Crystal, Space group, Case, Theory, Remark, Highest zone-center phonon frequency [cm-1], observed
TiIr, Pmma, -, r²SCAN, without LO-TO splitting, 268, -
cotunnite (PbCl2), -, under 2 GPa pressure, PET-OMAD-S (machine-learned potential), without LO-TO splitting, 225, -
In2Ga, C2/m, keeping the In2Sn lattice, PET-MAD-S 1.6 (machine-learned potential), without LO-TO splitting, 102, -
InGa3NSb3, P3m1, -, r²SCAN, without LO-TO splitting, 585, -
cubic GaSb, -, -1.5% equibiaxial strain in (110), r²SCAN, without LO-TO splitting, 232, "unstrained GaSb (zinc blende, F-43m): highest zone-centre phonon = 225.6 cm⁻¹ (Raman scattering)"
MoCo, P4/mmm, +1% equibiaxial strain in (001), PBEsol, without LO-TO splitting, 233, -
HfZrO4, P-4m2, under 10 GPa pressure, r²SCAN, without LO-TO splitting, 704, -
AuFeI4, I-4, keeping the AgFeI4 lattice, r²SCAN, without LO-TO splitting, 223, -
InGaAlSb3, Cmc2_1, -, r²SCAN, without LO-TO splitting, 313, -
Rb2CdF2I2, I4/mmm, -1% biaxial strain in the (001) plane, r²SCAN, without LO-TO splitting, 217, -
Hf2Se3Te, P3m1, under uniaxial strain of -0.75% in the [1-100] direction, rVV10, without LO-TO splitting, 210, -
CoMoCu, P4/nmm, -, EAM (force field), without LO-TO splitting, 233, -
Pb3SnSeTe3, P4/mmm, "(001) biaxial strain, ε_∥ = +3%, ε_⊥ = 0", PBEsol, without LO-TO splitting, 121, -
CuAu-I ordered InGaAs2, P-4m2, under uniaxial strain of +3% in the [001] direction, PET-OMat-S+D3(BJ) (machine-learned potential), without LO-TO splitting, 238, -
Zn2SnSiBiAs3, P1, -, r²SCAN, without LO-TO splitting, 363, -
TaCu2Al, P4/mmm, -, HSE06, without LO-TO splitting, 363, -
SrMg2As2, I4/mmm, -, PET-MAD-S 1.6 (machine-learned potential), without LO-TO splitting, 325, -
ScInAlN3, P3m1, -, PBEsol, without LO-TO splitting, 662, -
Cd2ZnTe3, Cmc2_1, -, Stillinger-Weber (force field), without LO-TO splitting, 262, -
Zr5Zn, P-62m, "[1-100], [11-20] shear strain component = +2.25%", r²SCAN, without LO-TO splitting, 198, -
Cs2PdBr4, I4/mmm, keeping the Rb2PdBr4 lattice, PBEsol, without LO-TO splitting, 256, -
B2 FeSi, -, -2% equibiaxial strain in (111), r²SCAN, without LO-TO splitting, 386, "unstrained FeSi (cubic B20, P213): highest zone-centre phonon = 436 cm⁻¹ (Raman scattering)"
MoNbRuCu, P2/m, -, MACE-MPA-0 (machine-learned potential), without LO-TO splitting, 229, -
ScPd5As, P4/mmm, -, SevenNet-l3i5 (machine-learned potential), without LO-TO splitting, 231, -